Computed values

Formula; Symmetry; Case; Method; Remark; Result; lab value
As₄GaIn₄P; Imm2, orthorhombic; -; r2SCAN; doubtful: the gap is so narrow that the bands may be inverted; electron effective mass 0.02 m_e; -
HfTiSe4; C2/m; -; r2SCAN; doubtful: the gap is so narrow that the bands may be crossed or inverted; theoretical E_gap 0.09 eV; -
1T-HfS₂; -; -; PET-OMat-S+D3(BJ) (machine-learned potential); -; "direction-averaged lattice contribution to the thermal conductivity at 300 K 11.17 W/m-K; lattice thermal conductivity κ_⊥ (normal to c) at 300 K 15.26 W/m-K; c-axis lattice thermal conductivity at 300 K 3.003 W/m-K; directionally averaged lattice thermal conductivity at 300 K without isotope scattering 11.25 W/m-K"; -
AlN₂Ti; P4/mmm, tetragonal; -; PET-OMAD-S (machine-learned potential); -; bulk modulus B 227 GPa; -
Pt₃Ti₂; I4/mmm, tetragonal; -; PET-OMat-S (machine-learned potential); -; "elastic tensor component C44 80.54 GPa; polycrystalline Poisson's ratio ν (Hill average) 0.341; speed of sound (longitudinal, polycrystalline) 4.333 km/s; shear sound speed (polycrystalline) 2.127 km/s; θ_D^el 285.0 K"; -
Ru₃Zn; P4/mmm, tetragonal; at the lattice parameters of Co₃Zn; SCAN+rVV10; -; theoretical E_gap 0.00 eV; -
GaSb; R3̄m, rhombohedral; -; r2SCAN; -; "speed of sound (longitudinal, polycrystalline) 4.148 km/s; shear sound speed (polycrystalline) 2.421 km/s; θ_D^el 260.0 K"; GaSb (F-43m): longitudinal speed of sound 4.3 km/s, transverse speed of sound 2.52 km/s, Debye temperature 266 K
LaLuSe₃; Pnma, orthorhombic; -; PBEsol; -; bulk modulus B 61 GPa; -
CaPd2Sn; R-3m; +1.5% uniaxial strain along [1-100]; r2SCAN; -; "unit cell dimension a 4.642 angstrom; unit-cell parameter c 13.94 angstrom; D_calc 7.200 g/cm^3; average nearest-neighbor distance 2.751 angstrom; shortest Sn–neighbor distance in the first coordination shell 2.709 angstrom; maximum first-shell Sn–neighbour separation r_max 2.747 angstrom"; -
GdGe₂MgPt; I4̄m2, tetragonal; -; LDA+U; -; "electronic density of states near the Fermi level (within about 0.2 eV) 0.201 states/eV per atom; spin polarization near the Fermi level -8.94 %; max. atomic spin moment m_s 6.918 μB"; -
CuNb₂OS₅; P1, triclinic; +1.5% strain applied along the [010] axis; PBEsol; -; lowest ω_opt(Γ) (< 0 if imaginary) 77.69 cm^-1; -
Cl₂I₄K₂Sn; C2/m, monoclinic; -; HSE06; -; lowest ω_opt(Γ) (< 0 if imaginary) -26.75 cm^-1; -
Bi2Sb2S2Te3Se; Cm; -; r2SCAN+D3(BJ); -; formation enthalpy -0.26 eV/atom; -
OScTi; P4/nmm, tetragonal; -; HSE06; -; formation enthalpy -1.99 eV/atom; -
C₄O₄Os; Ibam, orthorhombic; -; DSH; -; theoretical E_gap 4.44 eV; -
SeV; P6₃/mmc, hexagonal; -1% strain applied along the [0001] axis; PBEsol; not the ground state; "electronic density of states near the Fermi level (within about 0.2 eV) 0.917 states/eV per atom; average v_F 2.260 10⁵ m/s; spin polarization near the Fermi level 40.92 %; max. atomic spin moment m_s 1.809 μB; strain energy E_s 0.189 meV atom⁻¹; tension-positive uniaxial stress -0.769 GPa"; -
Br₆CsSbSn; P312, trigonal; -; r2SCAN; -; "lowest ω_opt(Γ) (< 0 if imaginary) -43.09 cm^-1; ε_∞ (isotropic average) 3.509; static refractive index n(0) averaged over directions 1.873"; -
CuO₄Pb₂; I4/mmm, tetragonal; -; MACE-MPA-0 (machine-learned potential); -; formation enthalpy -0.86 eV/atom; -
Fe5Ir; C2/m; -; MACE-MPA-0 (machine-learned potential); without LO-TO splitting; maximum zone-center phonon frequency (no LO-TO splitting) 266 cm^-1; -
Mg2Zn3Al; R-3m; -1.6% biaxial strain in the (0001) plane; r2SCAN; -; V/N 16.4 A^3/atom; -
Zr2TaB6; P6/mmm; -; SevenNet-0 (machine-learned potential); -; formation enthalpy -0.93 eV/atom; -
CoMo₂Rh; Pmmm, orthorhombic; +3.6% strain applied along the [001] axis; r2SCAN; -; "unit cell dimension a 2.683 angstrom; lattice parameter b 3.730 angstrom; unit-cell parameter c 5.548 angstrom; D_calc 10.58 g/cm^3; average nearest-neighbor distance 2.629 angstrom; shortest Co–neighbor distance in the first coordination shell 2.639 angstrom"; -
MgWSe4; C2/c; -; r2SCAN+rVV10; -; formation enthalpy -0.55 eV/atom; -
Sc2C3N6; R-3c; -; LDA; -; V/N 13.0 A^3/atom; -
Cu₃Mo; P4/mmm, tetragonal; -; PBEsol; -; formation enthalpy 0.11 eV/atom; -
Ga2AlNP2; Imm2; -; PET-OMat-S (machine-learned potential); -; "lowest ω_opt(Γ) (< 0 if imaginary) 94.23 cm^-1; direction-averaged lattice contribution to the thermal conductivity at 300 K 26.45 W/m-K; directionally averaged lattice thermal conductivity at 300 K without isotope scattering 27.07 W/m-K"; -
rock-salt InN; -; -1% strain applied along the [111] axis; PBEsol; -; V/N 12.5 A^3/atom; unstrained InN (P63mc): volume 15.39 Å³/atom (diffraction)
O₄Pb₃; Pbam, orthorhombic; (100)-plane biaxial strain: -0.75%; mBJ; -; theoretical minimum direct energy gap 2.351 eV; -
AlGa₃Sr; I4mm, tetragonal; -; HSE06; doubtful: it includes the strain energy of another functional's geometry; formation enthalpy -0.40 eV/atom; -
SnSi3Ge6; Cm; +2.25% shear strain between [010] and [100]; GFN1-xTB (tight binding); -; "strain energy E_s 1.043 meV atom⁻¹; shear stress τ 0.611 GPa"; -
CuS; F-43m; -; r2SCAN+rVV10; -; formation enthalpy -0.32 eV/atom; CuS (P63/mmc): formation enthalpy -53.1 kJ/mol (298 K)
AlCo₂Ge; P4/mmm, tetragonal; at the lattice parameters of Co₂AlSi; HSE12s; -; theoretical E_gap 0.00 eV; -